DFT results

According to DFT-PBEsol, Sr2RuNbO6 (space group P4/mmm, #123) has a DOS near EF (about ±0.2 eV) of 0.270 states/eV per atom and a highest spin moment of any atom of 0.809 μB.
At the r2SCAN+D3(BJ) level, In6AlAs7 (space group Cm) shows a mh* (harmonic average over directions) of 0.069 m_e.
According to DFT-PBEsol, inverse trirutile Mn2TeO6 (space group P42/mnm, #136) (uniaxial [110] strain of -2%) (remark: doubtful) has a DOS near EF (about ±0.4 eV) of 0.249 states/eV per atom and a spin polarisation in the vicinity of the Fermi level of -6.41 %.
According to DFT-HSE06, 1T-platinum disulfide has a calculated smallest valence-to-conduction band gap at the same k-point of 1.623 eV.
At the SevenNet-0 (machine-learned potential) level, GeSi3 (space group P2/m) (-2.4% biaxial strain in the (100) plane, other dimensions held) shows an E(ε) − E(0) of 16.00 meV/atom and an avg. in-plane stress (+ = tension) of -5.364 GPa.
According to DFT-PBEsol, hafnium oxide (HfO2) (space group P42/nmc, #137) (uniaxial [001] strain of +1.5%) (remark: without LO-TO splitting) has a highest-frequency Γ mode without LO–TO splitting of 677 1/cm. When unstrained HfO2 (P21/c) is measured, the highest zone-centre phonon is 773 cm⁻¹ (Raman scattering).
At the DFT-PBE level, ordered AlAs0.75Sb0.25 (space group Cm, #8) ((010) plane strained biaxially by +0.5%) shows a maximum distance from As to its first-shell neighbors of 2.534 Å and a relative change in the (010) interplanar spacing of -0.286 %.
According to MACE-MPA-0+D3(BJ) (machine-learned potential), Cd2SeTe (space group Cm) has a heat of formation of -0.46 eV atom⁻¹.
According to DFT-PBEsol, GaAlAs2 (space group P3m1) (-0.8% biaxial strain in the (0001) plane) has a volume per atom of 22.7 Å³/atom.
According to HSE06@PBE, ordered CsCl0.5Br0.5 (space group Fm-3m, #225) has a calculated smallest valence-to-conduction band gap at the same k-point of 6.197 eV.
At the PW91 level, CdAl (space group R-3m) shows a DOS near EF (about ±0.2 eV) of 0.377 states/eV per atom and an average Fermi velocity of 12.80 10⁵ m/s.
According to SevenNet-0 (machine-learned potential), anatase-type zirconia (space group I41/amd, #141) has a volume per atom of 14.9 Å³/atom. Measurements on ZrO2 (P21/c) find a volume of 11.74 Å³/atom (diffraction).